[EAM (force field)] orthorhombic Mo₄Pt₃Cu [No. 35] (remark: without LO-TO splitting): highest optical phonon frequency at Γ = 200 1/cm
[PBEsol] tetragonal TaPt [No. 129]: volume = 16.4 Å3/atom
[LDA] rhombohedral Ba₂SrSi₆ [No. 148]: longitudinal sound velocity vl (polycrystalline) = 5.289 km s⁻¹, isotropic aggregate VS = 3.153 km s⁻¹, elastic-constant Debye temperature TD = 362.7 K
[PBEsol] HgZnSSe [R3m], -1.5% biaxial strain in the (0001) plane, other dimensions held (remark: without LO-TO splitting): highest optical phonon frequency at Γ = 305 1/cm
[AM05] antiperovskite Ca₃NBi, at 0.5 GPa: volume = 22.7 Å3/atom [experiment: Ca3NBi (Pm-3m) at ambient pressure: volume 23.36 Å³/atom (diffraction)]
[PBEsol] orthorhombic ordered BaZn₂Al₀.₅Ga₀.₅Sn [No. 38] (remark: doubtful): density of states N(E) averaged over approximately EF ± 0.2 eV = 0.378 states/eV per atom
[PBEsol] rhombohedral ordered SrS₀.₅Se₀.₅ [No. 160] (remark: without LO-TO splitting): highest optical phonon frequency at Γ = 222 1/cm
[MS1] cubic LiNbRhTl [No. 216]: formation energy = -0.27 eV atom⁻¹
[r2SCAN] orthorhombic NbAuZn₂ [No. 65]: volume = 15.8 Å3/atom
[r2SCAN] NbPd2 [I4/mmm]: density of states N(E) averaged over approximately EF ± 0.2 eV = 0.609 states/eV per atom, average band velocity magnitude at EF = 3.728 10⁵ m/s, free-carrier plasma energy averaged over all directions = 4.318 eV, in-plane Drude plasma frequency = 4.200 eV, c-axis Drude plasma frequency = 4.546 eV, ⟨ρλ⟩ (orientational average) = 12.98 10⁻¹⁶ Ω m²
[LDA] V4Ni [C2/m], +3% biaxial strain in the (001) plane: density of states N(E) averaged over approximately EF ± 0.2 eV = 1.087 states/eV per atom
[LDA] tetragonal ordered Mg₀.₄Zn₀.₆Te [No. 119]: volume = 28.9 Å3/atom